{"compound": "In1 S1 Sb1", "space_group": "P2₁/m", "method": "HSE06", "computed minimum vertical band gap [eV]": 1.833}
{"compound": "TiPtSi", "space_group": "F-43m", "system": "at 12 GPa", "method": "TM", "computed minimum vertical band gap [eV]": 1.916}
{"compound": "Cd1 O16 W4 Zn3", "space_group": "P2", "system": "+2% biaxial strain in the (100) plane, other dimensions held", "method": "PBEsol", "computed minimum vertical band gap [eV]": 2.982}
{"compound": "Hf1 Se5 Te1 Ti1 Zr1", "space_group": "P1", "method": "HSE06+D3(BJ)", "computed minimum vertical band gap [eV]": 1.010}
{"compound": "NiAs-type BaO", "method": "GW (G₀W₀@HSE06)", "computed minimum vertical band gap [eV]": 4.176, "lab value": "BaO (NaCl type, Fm-3m): smallest direct gap 3.98 eV (single crystal, 2 K, direct gap at X point)"}
{"compound": "Cd1 O8 Sn3 Zn1", "space_group": "Cm", "system": "+1% uniaxial strain along [010]", "method": "PBEsol", "computed minimum vertical band gap [eV]": 1.221}
{"compound": "cubic perovskite CsHgF₃", "method": "HSE06@PBE", "computed minimum vertical band gap [eV]": 4.968}
{"compound": "ordered In₀.₅Al₀.₅Sb", "space_group": "R3m", "system": "-0.8% uniaxial strain along [11-20]", "method": "HSE06", "computed minimum vertical band gap [eV]": 1.029, "energy relative to the unstrained structure [meV per atom]": 0.477, "uniaxial stress (tension positive) [GPa]": -0.598}
{"compound": "Ge1 Hf1 O8 Sn2", "space_group": "Cmm2", "method": "r2SCAN", "computed minimum vertical band gap [eV]": 2.569}
{"compound": "C1 S1 Sc2", "space_group": "R3m", "method": "r2SCANh", "computed minimum vertical band gap [eV]": 1.434}
{"compound": "ReO3-type CaZrF₆", "method": "LDA", "computed minimum vertical band gap [eV]": 7.222}
{"compound": "Mg1 O4 Sn1 Zn1", "space_group": "Imma", "method": "DD-r2SCANH+SOC", "computed minimum vertical band gap [eV]": 5.266}
{"compound": "Hg1 P2 Rb4", "space_group": "R3̄m", "method": "GW (G₀W₀@r2SCAN)", "computed minimum vertical band gap [eV]": 1.860}
{"compound": "F6 Ga1 Y1", "space_group": "Fm3̄m", "system": "+2% biaxial strain in the (001) plane", "method": "PBEsol", "computed minimum vertical band gap [eV]": 6.369}
{"compound": "rhombohedral Bi2Te3", "space_group": "R-3m", "system": "-2.4% uniaxial strain along [1-100]", "method": "r2SCAN+D4", "computed minimum vertical band gap [eV]": 0.755, "lab value": "unstrained Bi2Te3 (R-3m): smallest direct gap 0.18 eV"}
{"compound": "B1 In2 N5 Sc2", "space_group": "R3m", "method": "PBEsol", "computed minimum vertical band gap [eV]": 1.695}
{"compound": "O4 Tl3 V1", "space_group": "Imm2", "method": "HISS", "computed minimum vertical band gap [eV]": 4.113}
{"compound": "rutile-type ZrO₂", "space_group": "P4₂/mnm", "system": "at 8 GPa", "method": "HSEsol", "computed minimum vertical band gap [eV]": 5.347, "lab value": "ZrO2 (monoclinic, P21/c) at ambient pressure: smallest direct gap 5.3 eV (electron energy loss spectroscopy)"}
{"compound": "Lu4 S4 Se1 Te1", "space_group": "C2/m", "system": "on the lattice of Y4S4TeSe", "method": "LDA", "computed minimum vertical band gap [eV]": 1.966}
{"compound": "Cu2 I6 Te1", "space_group": "R3̄", "method": "HSE06+D3", "computed minimum vertical band gap [eV]": 2.118}
{"compound": "Li1 N2 V1", "space_group": "I4̄2d", "method": "DSH", "computed minimum vertical band gap [eV]": 2.952}
{"compound": "C4 Si3 Ti1", "space_group": "P3m1", "system": "at 7.5 GPa", "method": "DD-RSH-CAM", "computed minimum vertical band gap [eV]": 2.228}
{"compound": "Li4 P2 Sr1", "space_group": "R3̄m", "method": "HSE06", "computed minimum vertical band gap [eV]": 2.483}
{"compound": "Pb5Te3SSe", "space_group": "Cm", "method": "GLLB-SC", "computed minimum vertical band gap [eV]": 1.503}